Computed values

At the r²SCAN+rVV10 level, Rb3HCl2 (space group P-3m1) shows a V$_{zz}$(H) of -0.019 ×10²¹ V/m², an asymmetry parameter of the electric field gradient at H of 0.00, a magnitude of e²qQ/h at the H site of 0.0013 MHz, a highest pure quadrupole resonance frequency of hydrogen of 0.001 MHz, a V$_{zz}$(Cl) of 0.46 ×10²¹ V/m² and an asymmetry parameter of the electric field gradient at Cl of 0.00.
Experimentally, MoLa2O6 (I-42m) has a band gap of 3.65 eV (powder, absorption edge from reflection spectrum). According to r²SCAN, MoLa$_2$O$_6$ (space group P2$_1$/c) has a theoretical band gap of 2.73 eV.
At the r²SCAN level, LaP7 (space group P21/c) shows a m$_e$* at 12° from the (100) plane normal of 0.38 m0, an electron effective mass at 12° from the c axis of 2.8 m0 and an electron mass parallel to the b-axis of 3.0 m0.
According to r²SCAN, Ti$_2$Sc$_2$CSb$_2$ (space group I4/mmm) has a Sc-3d N(E$_F$) per eV per Sc atom of 0.80, a Ti-3d N(E$_F$) per eV per Ti atom of 0.82, a C-2p N(E$_F$) per eV per C atom of 0.13, a Sb-5s N(E$_F$) per eV per Sb atom of 0.005 and a Sb-5p N(E$_F$) per eV per Sb atom of 0.11.
At the r²SCAN level, EuGdP$_2$O$_8$ (space group I-4m2) shows an energy above hull (E$_{hull}$) of 3 meV atom⁻¹, a cohesive energy of 6.08 eV per atom and a D$_{calc}$ of 5.51 g/cm3.
At the r²SCAN+rVV10 level, AlBiSr$_2$Se$_5$ (space group Cmc2$_1$) shows a mean Sr Bader volume of 19.4 Å³, a mean Bi Bader volume of 23.6 Å³, a mean Al Bader volume of 6.4 Å³ and a mean Se Bader volume of 35.3 Å³.
At the r²SCAN level, Au$_2$Ti$_2$C (space group R-3m) shows a theoretical band gap with SOC of 0.00 eV.
At the r²SCAN+rVV10 level, SnInTe$_3$ (space group C2/m) shows an In-5s N(E$_F$) per eV per In atom of 0.041, an In-5p N(E$_F$) per eV per In atom of 0.069, a Sn-5s N(E$_F$) per eV per Sn atom of 0.23, a Sn-5p N(E$_F$) per eV per Sn atom of 0.071, a Te-5s N(E$_F$) per eV per Te atom of 0.007 and a Te-5p N(E$_F$) per eV per Te atom of 0.30.
According to r²SCAN+U, CoTi2O5 (space group Cmcm) has a mean Co Bader volume of 9.9 Å³, a mean Ti Bader volume of 7.0 Å³ and a mean O Bader volume of 13.6 Å³.
According to r²SCAN+rVV10, AgRbSe (space group P6$_3$/mmc) has a n(Rb 4p) per atom summed over filled states of 6.0, a DOS-weighted average of E − E$_{VBM}$ over occupied Rb 4p states of -11.37 eV, a n(Ag 4d) per atom summed over filled states of 9.9, a DOS-weighted average of E − E$_{VBM}$ over occupied Ag 4d states of -4.09 eV, a n(Se 4p) per atom summed over filled states of 5.1 and a DOS-weighted average of E − E$_{VBM}$ over occupied Se 4p states of -2.41 eV.
According to r²SCAN, RuY$_2$Ge$_2$ (space group C2/m) (remark: metallic, and in good metals electrons carry most of the heat) has a B/G ratio of 1.77, a longitudinal elastic wave velocity (v$_l$) of 5.16 km s⁻¹, a shear wave velocity of 2.93 km s⁻¹, a Debye sound velocity v$_D$ of 3.25 km s⁻¹, a Debye temperature of 353 K and a glass limit of κ$_{lat}$ of 0.81 W/(m K).
According to r²SCAN, Au$_3$Sc$_7$N$_2$ (space group Cmmm) has a Fermi-level density of states g(E$_F$) in the presence of SOC of 0.93 per eV per atom.